HSEsol run on HfTi2VO8 [Pm], +1.6% uniaxial strain along [100] finished: net magnetization = 0.08 μB per atom
PBEsol run on NiAl2 [Fm-3m], with the lattice vectors of RhAl2 (remark: without LO-TO splitting) finished: maximum zone-center phonon frequency (no LO-TO splitting) = 264 cm^-1
HSE03 run on GeSi3 [R3m], ε_biax = -2% in the (0001) plane finished: calculated band gap E_g = 0.73 eV
r2SCAN run on ZrRu6Ge3Si3 [P-6m2] finished: E_form = -0.27 eV per atom
PET-OMAD-S (machine-learned potential) run on Cu2AlGaS4 [I-4], -1% biaxial strain in the (001) plane finished: volume per atom = 18.0 A^3/atom
PBE run on WTiO4 [Cmmm], +1.2% [001] uniaxial strain finished: lattice parameter along the a axis = 6.663 Å, length of lattice vector b = 6.899 Å, c = 2.909 Å, density ρ = 7.344 g/cm³, ⟨d_NN⟩ = 1.992 Å, minimum distance from O to its nearest neighbors = 1.972 Å
SevenNet-0 (machine-learned potential) run on CoAuSi2 [Pmn21], -2.4% [100] uniaxial strain (remark: doubtful: it relaxed to a cell whose proportions differ from the given one's by over 8%) finished: volume per atom = 14.2 A^3/atom
r²SCANh run on zirconium germanate [P-4m2], with the lattice vectors of ZrTiO4 finished: calculated E_g^dir = 1.936 eV
r²SCAN+D3(BJ) run on PbSiAs2 [R3m] finished: E_form = 0.05 eV per atom
PBE run on Fe3PtNi2 [P4/mmm] finished: net magnetization = 1.63 μB per atom
PBE run on La2NP [R-3m] (remark: doubtful) finished: N(E) within ~0.2 eV of E_F = 0.109 states/eV per atom
PBE run on In2GaAlAs4 [Pmm2], with the lattice vectors of In2GaAlSb4 finished: wavenumber of the lowest-lying optical phonon at the Brillouin zone centre (negative if imaginary) = 54.77 cm^-1
PBE+D3(BJ) run on 3R-MoS2 [R3m], +1.6% uniaxial strain along [11-20] finished: lattice parameter along the a axis = 3.155 Å, c = 17.89 Å, density ρ = 5.119 g/cm³, ⟨d_NN⟩ = 2.395 Å, minimum distance from S to its nearest neighbors = 2.394 Å, d_max from S to its first coordination shell = 2.409 Å; vs experiment: unstrained MoS2 (3R, R3m): density 5.0098 g/cm³ (single crystal); unstrained MoS2 (molybdenite-3R, R3m): a = 3.16, c = 18.45 Å
PBE run on trigonal tellurium, +1.2% [0001] uniaxial strain finished: volume per atom = 35.1 A^3/atom; vs experiment: unstrained Te (P3121): volume 33.99 Å³/atom (diffraction)
PBEsol run on molybdenum trioxide, 2D slab, isotropic in-plane strain of +3% finished: E_vac − E_CBM = 6.61 eV
r2SCAN run on W2PtAl5 [P4/mmm], with the lattice vectors of W2NiAl5 finished: calculated band gap E_g = 0.00 eV
TPSS run on B2 MgAg, ε_biax = +3% in the (001) plane finished: N(E) within ~0.2 eV of E_F = 0.288 states/eV per atom, mean carrier speed at the Fermi energy = 12.54 10⁵ m/s, strain energy = 7.660 meV atom⁻¹, average in-plane stress (σ_xx + σ_yy)/2 (tensile > 0) = 2.659 GPa
PBEsol run on HfMoN2 [P4/mmm] (remark: doubtful: it includes the strain energy of another functional's geometry) finished: E_form = -1.07 eV per atom
PBE run on lanthanum yttrium oxide [P3m1] finished: calculated band gap E_g = 4.10 eV
LDA run on wurtzite aluminum phosphide finished: aggregate shear-wave velocity V_S = 4.454 km/s, Debye temperature from elastic wave velocities = 543.6 K; vs experiment: AlP (F-43m): Debye temperature 687 K (300 K)
PBE run on CsAu3Se2 [P-3m1] finished: volume per atom = 34.6 A^3/atom; vs experiment: volume 29.64 Å³/atom (diffraction)
r²SCAN+D4 run on Mg5ZnSe6 [R3] finished: volume per atom = 25.4 A^3/atom
PBEsol run on Sb2Se2Te, 2D slab, isotropic in-plane strain of +1.5% (remark: doubtful) finished: E_vac − E_CBM = 5.01 eV
optB86b-vdW run on YReOs2Si2 [Cmmm] finished: volume per atom = 16.4 A^3/atom
HSE06 run on SnSeO5 [Pnma] finished: calculated band gap E_g = 1.16 eV
PBEsol run on Ga2NP [Pm], +2% (100) biaxial strain, out-of-plane dimension fixed finished: strain energy = 10.35 meV atom⁻¹, average in-plane stress (σ_xx + σ_yy)/2 (tensile > 0) = 5.217 GPa
LDA run on SnPtS2Se2 [P2/m] finished: calculated E_g^dir = 0.493 eV
MACE-MPA-0 (machine-learned potential) run on Ba2SnPbO6 [P4/mmm], P4/mmm ordering, 33% unlike pairs finished: volume per atom = 15.6 A^3/atom
PBE+D3(BJ) run on ZrReSe4 [P-6m2], +1.6% [11-20] uniaxial strain finished: lattice parameter along the a axis = 3.482 Å, c = 12.34 Å, density ρ = 7.497 g/cm³, ⟨d_NN⟩ = 2.597 Å, minimum distance from Se to its nearest neighbors = 2.532 Å, d_max from Se to its first coordination shell = 2.667 Å
MACE-MPA-0 (machine-learned potential) run on NbZrO4 [P-4m2], ε_biax = -1.5% in the (110) plane finished: strain energy = 6.137 meV atom⁻¹, average in-plane stress (σ_xx + σ_yy)/2 (tensile > 0) = -5.960 GPa
PBE run on cubic double perovskite La2CoFeO6 finished: volume per atom = 11.6 A^3/atom
PBEsol run on RuCoPd2Si8 [P4mm], ε_biax = -1.5% in the (001) plane finished: strain perpendicular to the (001) plane = 2.321 %